Computed values

[DFT-r2SCAN] tungsten tetraboride (WB4) (P63/mmc, hexagonal): atomic volume = 8 A^3/atom
[r2SCAN+rVV10] Te (R32), no spin: atomic volume = 42 A^3/atom; vs experimental value: Te (P3121): volume 33.99 Å³/atom (diffraction)